First-principles data

crystal, space group, method, bulk modulus [GPa], experimental value
intermetallic La3HfPd12, "P4/mmm, tetragonal", DFT-r2SCAN, 131, -
MgCdSeS, "P3m1, trigonal", r2SCAN+rVV10, 56, -
Li4AlCr3O8 (lithium aluminum chromium oxide), "P2/m, monoclinic", r2SCAN+U, 143, -
K3SbSe3, "P2_13, cubic", r2SCAN+rVV10, 17, -
intermetallic TaCo3Ga2, "P-3m1, trigonal", DFT-r2SCAN, 204, -
Sr2AlO3F, "P4/nmm, tetragonal", DFT-r2SCAN, 118, -
Gd2In5, Cmmm, DFT-r2SCAN, 59, -
intermetallic Sc2Mg2Co, "I4/mmm, tetragonal", r2SCAN+rVV10, 61, -
CoP2O6, "C2/c, monoclinic", DFT-r2SCAN, 72, -
Rh2InAs, P21/c, r2SCAN+rVV10, 151, -
Zr2NiAl3, R-3m, DFT-r2SCAN, 131, -
intermetallic BaSn2Bi, "P4/mmm, tetragonal", r2SCAN+rVV10, 43, -
AgIn5S8, R-3m, r2SCAN+rVV10, 78, -
TiW2, Fmmm, DFT-r2SCAN, 235, -
Ag4Hg3Sn2Se9 (silver mercury tin selenide), "P1, triclinic", r2SCAN+rVV10, 35, -
ScAlO3 (scandium aluminum oxide), "R-3, rhombohedral", DFT-r2SCAN, 217, ScAlO3 (Pnma): bulk modulus = 218 GPa (isothermal equation of state from diffraction to 5.2 GPa)